Calculated properties

Measurements on Li2C2 (orthorhombic, Immm) find a formation enthalpy of -14.2 kcal/mol. We ran WC on LiC (P63/mmc) (remark: doubtful: it includes the strain energy of another functional's geometry) and found that its formation energy per atom is 2.1 eV atom⁻¹.

In the lab, MnTmGe (Pnma) shows a volume of 18.95 Å³/atom (diffraction). We ran GGA-PBE on orthorhombic MnTmGe (No. 62) and found that its volume is 19 A^3/atom.

We ran r²SCAN on orthorhombic ordered Ge$_{0.5}$Si$_{0.5}$O$_{2}$ (No. 65) (remark: without LO-TO splitting) and found that its highest Γ-point phonon frequency is 906 1/cm.

When trigonal ordered MoSe$_{0.5}$S$_{1.5}$ (No. 156) is calculated with DFT-LDA, the theoretical smallest valence-to-conduction band gap at the same k-point is 1.394 eV.

When tetragonal ordered CdSe$_{0.5}$Te$_{0.5}$ (No. 115) is calculated with PET-MAD-S 1.6 (machine-learned potential), the volume is 32 A^3/atom.

When hcp Fe (No. 194) (under +3.38% shear between [1$\bar{1}$00] and [11$\bar{2}$0]) is calculated with PET-OMat-S (machine-learned potential), the strain energy per atom is 5.067 meV/atom and the shearing stress is 4.685 GPa.

Experiment gives CaO (Fm-3m) a melting point of 2927 °C, or 3200 K (adopted intermediate of three solar-furnace measurements, uncertainty 50 K). When CaO is calculated with r²SCAN, the m.p. is 2953 K.

When Pb3ZrNb2O9 (P4mm) is calculated with GGA-PBE, the DOS near E$_{F}$ (about ±0.4 eV) is 0.293 states/eV per atom.

We ran PET-OMat-S (machine-learned potential) on tetragonal Al$_{2}$CuZr (No. 129) and found that its G$_{H}$ is 51.48 GPa, its aggregate Young's modulus Y (VRH) is 131.2 GPa, its C11 is 152.2 GPa, its C12 is 80.29 GPa, its C13 is 70.15 GPa and its C33 is 132.7 GPa.

We ran HSE06@PBE on trigonal ordered WSe$_{0.25}$Te$_{1.75}$ (No. 156) and found that its theoretical bandgap is 1.0 eV.

We ran GGA-PBEsol on InGaPAs (R3m) (-1% biaxial strain in the (0001) plane) (remark: without LO-TO splitting) and found that its highest Γ-point phonon frequency is 318 1/cm.

We ran PBE+U on RbCoRhF6 (Imma) and found that its net magnetization is 0.0 Bohr magnetons per atom.